According to HSE06, CrB$_2$ (space group No. 194) has an average volume per atom of 7.6 Å3/atom. In the lab, CrB2 (P6/mmm) shows a volume of 7.82 Å³/atom (diffraction).